Computed values

(100)-oriented Ge1 Hg1 K2 Se4 surface (space group I-42m), 15.9-Å-thick slab | HSE06 | computed electronic band gap: 2.57 eV
(11-20)-oriented Bi2 Cs1 Na5 surface (space group P3m1), 10.9-Å-thick slab | N12-SX | computed electronic band gap: 0.43 eV
(10-10)-oriented Ga3 Ge2 Sc3 Zn1 surface (space group P-62m), 17.6-Å-thick slab | HSE06 | computed electronic band gap: 0.00 eV
rock-salt SrTe (space group Fm-3m) | GW (G0W0 from PBE) | computed electronic band gap: 2.67 eV; vs experiment: smallest direct gap = 3.6 eV (optical spectroscopy)
ScVO4 (space group Cmcm) | r2SCAN | computed electronic band gap: 3.40 eV; vs experiment: ScVO4 (I41/amd): optical gap = 3.49 eV (77 K, lowest band of the luminescence excitation spectrum)
(110)-oriented In1 Pd1 Pt1 Y1 surface (space group F-43m), 7.1-Å-thick slab | HSE06 | computed electronic band gap: 0.00 eV
(11-20)-oriented Ag1 F2 H1 surface (space group R-3m), 3.7-Å-thick slab | HSE06@PBE | computed electronic band gap: 4.49 eV
(100)-oriented As1 O1 Y1 surface (space group Imm2), 3.9-Å-thick slab | HSE06 | computed electronic band gap: 1.11 eV
(010)-oriented Ag1 Bi1 Se3 Sr1 surface (space group P21/m), 8.4-Å-thick slab | HSE06 | computed electronic band gap: 2.02 eV
Ca1 Ir1 Y1, film, in (110) orientation,, approximately 7 Å thick, with La on the outermost Ca sites | LDA | computed electronic band gap: 0.00 eV
(10-10)-oriented Ba2 S3 Sr1 surface (space group P-3m1), 15.2-Å-thick slab | HSE06 | computed electronic band gap: 2.12 eV
Sc6Ru5Sn (space group Immm) | r2SCAN+D3(BJ) | computed electronic band gap: 0.00 eV